Computed values

formula	space group	system	method	remark	result	measured
In₂Au₄K	I4/mcm	-	DFT-r2SCAN	-	lattice constant a 8.769 Å; lattice constant c 8.387 Å	a = 8.668, c = 8.368 Å (single crystal, 293 K, single-crystal X-ray diffraction)
wurtzite Al0.75Sc0.25N with Gd on 8.33% of the cation sites	-	stress-free, one quasi-random Al32Sc12Gd4N48 cell	DFT-r2SCAN	not checked against measurements	lattice constant a 3.288 Å; lattice constant c 5.066 Å	-
Ca-doped wurtzite Zn₀.₆₇Mg₀.₃₃O with Ca on 4.17% of cation sites	-	fully relaxed, single Zn₃₀Mg₁₆Ca₂O₄₈ SQS	DFT-PBEsol	not checked against measurements	lattice constant a 3.268 Å; lattice constant c 5.182 Å	-
polar orthorhombic ZrO₂ (space group Pca2_1) with 3.12% of the cations replaced by La and 3.12% by Ta	-	fully relaxed, single Zr₃₀LaTaO₆₄ SQS	r2SCAN+rVV10	not checked against measurements	lattice constant a 5.283 Å; lattice constant b 5.078 Å; lattice constant c 5.099 Å	-